Simulation summary

crystal & space group & system & functional & remark & result & expt. \\
\hline
Sr$_2$PtP & Amm2, No. 38 & - & HSE06 hybrid DFT & - & cell volume per atom 26.5 Å^3/atom & - \\
In$_3$N$_2$As & Cm, No. 8 & - & HSE06 hybrid DFT & - & cell volume per atom 18.9 Å^3/atom & - \\
Be$_2$Mg$_2$STe$_3$ & P$\bar{4}$m2, No. 115 & - & DFT-LDA & without LO-TO splitting & highest phonon wavenumber at q = 0 (without LO–TO splitting) 490 1/cm & - \\
ordered Ga$_{0.5}$Al$_{0.5}$N & P4/mmm, No. 123 & ε$_{biax}$ = +2% in the (100) plane & PBEsol+D3(BJ) & - & calculated band gap E$_g$ 0.85 eV & - \\
ordered Sn$_{0.625}$Si$_{0.375}$ & Amm2, No. 38 & - & HSE06 hybrid DFT & without LO-TO splitting & highest phonon wavenumber at q = 0 (without LO–TO splitting) 402 1/cm & - \\
Sc$_4$Zr$_2$In$_2$ON & I4/mmm, No. 139 & - & HSE06 hybrid DFT & - & cell volume per atom 17.7 Å^3/atom & - \\
In$_2$Ga$_2$AsP$_3$ & Pm, No. 6 & - & r2SCAN meta-GGA & - & cell volume per atom 23.5 Å^3/atom & - \\
YScAu$_2$O$_6$ & P2/m, No. 10 & - & GW (G0W0@HSE06) & - & calculated band gap E$_g$ 2.43 eV & - \\
VRu3 & Pmm2 & - & MACE-MPA-0 (machine-learned potential) & - & minimum optical phonon frequency ω$_{min}$ at the Γ point (imaginary modes negative) 103.0 1/cm & - \\
MgGa2SiSb4 & I-42m & - & DFT (PBEsol) & - & elastic modulus C$_{33}$ 69.21 GPa; elastic modulus C$_{44}$ 31.83 GPa; VRH Poisson's ratio 0.285; longitudinal sound speed in the polycrystalline material 4.120 km s⁻¹; polycrystalline transverse sound velocity 2.258 km s⁻¹; Θ$_D$ (elastic) 243.2 K & - \\
PdCo$_8$ & I4/mmm, No. 139 & ε$_{biax}$ = +3% in the (001) plane & r2SCAN meta-GGA & - & magnetic moment per atom 1.71 μB per atom & - \\
gamma-indium monoselenide & - & - & DFT-LDA & - & E$_f$ -0.48 eV atom⁻¹ & formation enthalpy = -118 kJ/mol (powder, 298 K, standard enthalpy from Barin's thermochemical tables) \\
Cs$_3$Au$_2$Br & Immm, No. 71 & - & HSE06 hybrid DFT & - & E$_f$ -0.83 eV atom⁻¹ & - \\
ordered InSe$_{2.5}$S$_{0.5}$ & P1, No. 1 & +2% axial strain in the [001] direction & PET-OMAD-S+D3(BJ) (machine-learned potential) & - & minimum optical phonon frequency ω$_{min}$ at the Γ point (imaginary modes negative) 36.26 1/cm & - \\
AgGa$_2$Zn$_5$ & C2/m, No. 12 & in the unit cell of AgGa$_2$Al$_5$ & HSE06 hybrid DFT & - & calculated band gap E$_g$ 0.00 eV & - \\
Ni$_4$SeO$_3$ & I$\bar{4}$2m, No. 121 & - & AM05 & - & cell volume per atom 11.5 Å^3/atom & - \\
NbCrN & P4/nmm, No. 129 & +2% axial strain in the [001] direction & WC & - & density of states within about 0.2 eV of the Fermi energy 0.370 states/eV per atom & - \\
NiGe & P4/nmm & -1.5% biaxial strain in the (110) plane & HISS & - & cell volume per atom 12.3 Å^3/atom & unstrained NiGe (Pnma): volume = 13.40 Å³/atom (diffraction) \\
MgCdZnO$_3$ & P3m1, No. 156 & - & PBEsol+D3 & - & E$_f$ -1.75 eV atom⁻¹ & - \\
Tl$_2$HSI & P4mm, No. 99 & - & RPA@r2SCAN & - & E$_f$ -0.53 eV atom⁻¹ & - \\
antimony selenide & R$\bar{3}$c, No. 167 & - & PET-MAD-S 1.6 (machine-learned potential) & - & E$_f$ -0.20 eV atom⁻¹ & Sb2Se3 (Pnma): formation enthalpy = -128 kJ/mol (at 298.15 K, by direct synthesis calorimetry) \\
ScAg5Si & P4/mmm & - & MS-PBEl & - & E$_f$ 0.01 eV atom⁻¹ & - \\
ordered Sr$_{0.5}$Ca$_{0.5}$O & I4$_1$/amd, No. 141 & -3% axial strain in the [110] direction & r2SCAN+D3(BJ)-ATM & - & E(ε) − E(0) 7.356 meV/atom; longitudinal stress in uniaxial tension (+) or compression (−) -5.146 GPa & - \\
IrCo2Ga3 & P4/mmm & - & DFT (PBEsol) & - & density of states within about 0.4 eV of the Fermi energy 0.467 states/eV per atom; spin polarisation in the vicinity of the Fermi level 9.06 %; largest normal-mode wavenumber at the simulation cell's Brillouin-zone center 270.9 1/cm; largest on-site spin moment 0.295 μ_B & - \\